Computed values

MnSn2O6 [P4_2/mnm, no. 136] | r²SCAN | elongation of the equilibrium shape 1.37 | flatness of the equilibrium shape 1 | share of the equilibrium shape on its main form of face 43 % | mean surface energy of the equilibrium shape 1.41 J/m² | formation energy of a 5 nm particle -1.744 eV per atom | sphericity of the equilibrium shape 0.91
NdCuSb2 [P4/nmm], no spin | r2SCAN+rVV10 | volume 23.7 Å³ per atom; vs measured: NdCuSb2 (P4/nmm): volume 23.15 Å³/atom (diffraction)
TiCo4Be3 [P4/mmm], (103) surface, no spin | r²SCAN | surface energy 3.17 J/m²
BaW2O6 [C2/m, no. 12], (1 1 -1) slab | r²SCAN | ionization energy 4.87 eV
Mn3Co3Ga2 [Pmmm] | r²SCAN (remark: the magnetic order is undecided) | largest atomic moment 3.55 μB | magnetisation 1.74 T | size of the spin polarisation at Fermi level 24 % | lead of parallel spins over the best other order 2 meV per magnetic atom
BiAlSe3 [Ama2, no. 40] | r2SCAN, over all directions | electron effective mass 0.36 electron masses
Zr5C4 [P-1, no. 2], (1 -3 1) slab | r²SCAN | surface energy 1.85 J/m²
KCuSe [P6_3/mmc, no. 194] | HSEsol | computed band gap 1.33 eV